cadmium sulfide [R3m, rhombohedral], under uniaxial strain of +3% in the [1-100] direction
functional: sX-LDA
theoretical bandgap: 1.7 eV
experiment: unstrained CdS (wurtzite, zincblende): band gap = 2.42 eV (300 K, direct)

L12 PtCu3, +3% [110] uniaxial strain, lateral dimensions fixed
functional: HSE
mean density of states in a window of roughly ±0.2 eV centred on E_F: 0.248 states/eV per atom
strain energy per atom: 8.560 meV atom⁻¹
tension-positive uniaxial stress: 6.780 GPa

titanium cobalt iridium silicide TiCo2IrSi5 [P3m1, trigonal], (0001)-plane biaxial strain: -0.5%
functional: DFT-LDA
mean density of states in a window of roughly ±0.2 eV centred on E_F: 0.560 states/eV per atom

Ta2Pd4Hg3 [C2/m]
functional: GGA-PBEsol
volume: 17 Å³/atom

Ba5 O1 Sb2 Se1 [P4/mmm, tetragonal]
functional: HSE
incompressibility: 36 GPa

SrMgSn2O6 [R3]
functional: vdW-DF-cx
m_e*: 0.31 m₀

FePt3 [I4/mmm], +1.5% biaxial strain in the (001) plane
functional: r²SCAN+rVV10
magnetic moment per atom: 1.1 μ_B/atom
experiment: unstrained FePt3 (disordered fcc, Fm-3m): saturation moment per atom = 1 μB (disordered by cold working, low temperature)

Cl4 K1 O1 Os1 [C2/m, monoclinic], under uniaxial strain of -1.6% in the [010] direction
functional: rev-vdW-DF2
magnetic moment per atom: 0.1 μ_B/atom

WMo3CrC5 [Amm2]
functional: r²SCAN
mean density of states in a window of roughly ±0.2 eV centred on E_F: 0.216 states/eV per atom

Ti3Re8Al [P3m1], -1.5% biaxial strain in the (0001) plane
functional: PET-OMat-S (machine-learned potential)
volume: 16 Å³/atom

Li3NbS2Se2 [Cmm2]
functional: r²SCAN
remark: doubtful
m_h* (harmonic average over directions): 1.876 m₀

tantalum thallium sulfide Ta3Tl2S6 [R32, rhombohedral]
functional: r²SCAN
mean density of states in a window of roughly ±0.4 eV centred on E_F: 0.264 states/eV per atom

magnesium silicide Mg2Si3 [Pnnm, orthorhombic]
functional: PET-OMAD-S (machine-learned potential)
formation enthalpy: 0.2 eV per atom

Al4 Bi1 Ga1 P4 [R3m, rhombohedral]
functional: PET-OMAD-S (machine-learned potential)
formation enthalpy: -0.3 eV per atom

copper(II) hexafluorosilicate [P-1, triclinic]
functional: HSE
formation enthalpy: -2.7 eV per atom

S1 Se1 Ta1, 2D slab, uniaxial ε = +3% along the shortest lattice translation
functional: r²SCAN+rVV10
remark: doubtful
vacuum work function: 5.9 eV

yttrium nickel boride YNi2B2 [Fddd, orthorhombic], +2% [001] uniaxial strain, lateral dimensions fixed
functional: r²SCAN
mean density of states in a window of roughly ±0.2 eV centred on E_F: 0.552 states/eV per atom
strain energy per atom: 3.584 meV atom⁻¹
tension-positive uniaxial stress: 4.326 GPa

C22H12S4 [P-1, triclinic]
functional: HSE06+D3
distance from S to its farthest first-shell neighbor: 1.743 Å

Ga7AlAs2Sb6 [R3m]
functional: GGA-PBEsol
theoretical bandgap: 0.0 eV

intermetallic Ta3Ag [Pm-3n, cubic]
functional: DFT-LDA
volume: 17 Å³/atom

tungsten mononitride [Pnma, orthorhombic]
functional: GGA-PBEsol
theoretical bandgap: 0.0 eV

molybdenum ruthenium germanide MoRu4Ge3 [I4/mmm, tetragonal]
functional: DFT-LDA
remark: doubtful: it includes the strain energy of another functional's geometry
formation enthalpy: -0.1 eV per atom

intermetallic TaCu2Al5 [I4/mmm, tetragonal], at 6 GPa
functional: HSE
mean density of states in a window of roughly ±0.2 eV centred on E_F: 0.260 states/eV per atom
polycrystalline shear modulus in the Voigt-Reuss-Hill approximation: 78.76 GPa
VRH Young's modulus: 201.0 GPa
second-order elastic constant C11: 242.4 GPa
second-order elastic constant C12: 100.5 GPa
second-order elastic constant C13: 125.7 GPa

intermetallic Au2Sn3 [P6_3/mmc, hexagonal]
functional: PET-OMat-S (machine-learned potential)
remark: without LO-TO splitting
highest-frequency Γ mode without LO–TO splitting: 126 cm⁻¹

titanium iridium boride TiIr2B4 [Immm, orthorhombic]
functional: SCAN+rVV10
mean density of states in a window of roughly ±0.2 eV centred on E_F: 0.278 states/eV per atom

intermetallic Mo4CrW5Co2 [C2/m, monoclinic]
functional: HSE
volume: 15 Å³/atom

Ag1 F1 Pb1 Te1 [P4/nmm, tetragonal]
functional: SevenNet-l3i5 (machine-learned potential)
polycrystalline shear modulus in the Voigt-Reuss-Hill approximation: 4.57 GPa
VRH Young's modulus: 13.24 GPa
second-order elastic constant C11: 65.60 GPa
second-order elastic constant C12: 26.15 GPa
second-order elastic constant C13: 35.94 GPa
second-order elastic constant C33: 54.20 GPa

zirconium titanium oxide Zr3TiO8 [P-43m, cubic], at 5 GPa
functional: GGA-PBEsol
volume: 11 Å³/atom

scheelite calcium tungstate, sheared by +4.5% between the [110] and [001] axes
functional: HSE
E_onset (α = 10 μm⁻¹): 5.988 eV
reflectance (589 nm): 11.29 %
refractive index at a wavelength of 589 nm: 2.012
imaginary refractive index (589 nm): 0.000
refractive index at a wavelength of 193 nm: 2.942
imaginary refractive index (193 nm): 1.028
experiment: unstrained CaWO4 (scheelite, I41/a): refractive index = 1.918 (at 589 nm)

hafnium tin sulfide HfSn2S6 [P-31m, trigonal]
functional: HSE06+D3(BJ)
theoretical smallest direct gap: 1.758 eV

NbMoAgAl5 [Pmm2]
functional: r²SCAN+SOC
theoretical bandgap: 0.0 eV

post-aragonite calcium carbonate
functional: HSE
volume: 11 Å³/atom
experiment: CaCO3 (R-3c): volume = 12.29 Å³/atom (298 K, diffraction)